We ran r2SCAN+D3(BJ)-ATM on HfZrS$_{4}$ (space group P2/m) and found that its mean atomic volume is 23 Å³ per atom.
We ran PET-MAD-S 1.6 (machine-learned potential) on MoP (molybdenum phosphide) (space group P6$_{3}$/mmc) and found that its mean atomic volume is 14 Å³ per atom. In experiments on MoP (P-6m2), the volume is 14.35 Å³/atom (diffraction).
When InBNAs (space group R3m) is calculated with PET-MAD-S 1.6 (machine-learned potential), the mean atomic volume is 15 Å³ per atom.
We ran PBE+D3(BJ) on Bi$_{3}$SbSeTe$_{5}$ (space group Cm) and found that its mean atomic volume is 32 Å³ per atom.